Computed values

[DFT-r2SCAN] Y-Cu-Ga compound Y₅Cu₄Ga (P4/mmm, tetragonal), uniaxial strain ε = +2.4% along [001]: average volume per atom = 21 Å^3/atom
[DFT-PBEsol] CdLi₂SiS₂Se₂ (Cc, monoclinic): average volume per atom = 22 Å^3/atom
[DFT-r2SCAN] Ni₄BSi (P4/mmm, tetragonal): average volume per atom = 11 Å^3/atom
[DFT (LDA)] Mg-Co-Al compound Mg₂CoAl (P6₃/mmc, hexagonal): average volume per atom = 16 Å^3/atom
[SevenNet-0 (machine-learned potential)] Zn₂SiSe₄ (I-42d, tetragonal): average volume per atom = 24 Å^3/atom
[r²SCAN+rVV10] Ga₄Pb₄GeS₁₂ (P-42₁c, tetragonal), biaxially strained by +3.6% in the (001) plane: average volume per atom = 24 Å^3/atom [experiment: unstrained Ga4Pb4GeS12 (P-421c): volume 23.43 Å³/atom (293 K, diffraction)]
[DFT-r2SCAN] scandium chromium gold carbide Sc₂CrAuC (Cmmm, orthorhombic), parallel spins (remark: doubtful): average volume per atom = 16 Å^3/atom
[PET-OMat-S (machine-learned potential)] Al₄Ga₄N₅As₃ (P3m1, trigonal): average volume per atom = 15 Å^3/atom
[r²SCAN+D3(BJ)] BClBrI (P21/m), +1% biaxial strain in the (010) plane: average volume per atom = 33 Å^3/atom
[DFT-PBEsol] chromium vanadium tungsten nitride CrV₂WN₄ (P-6m2, hexagonal), 18% unlike-species pairs, P-6m2 ordering: average volume per atom = 9 Å^3/atom
[DFT-PBEsol] Si₅CSn₄ (R3m, rhombohedral): average volume per atom = 23 Å^3/atom
[HSE06+D3] Mg2CdI6 (C2/m), at 2 GPa: average volume per atom = 32 Å^3/atom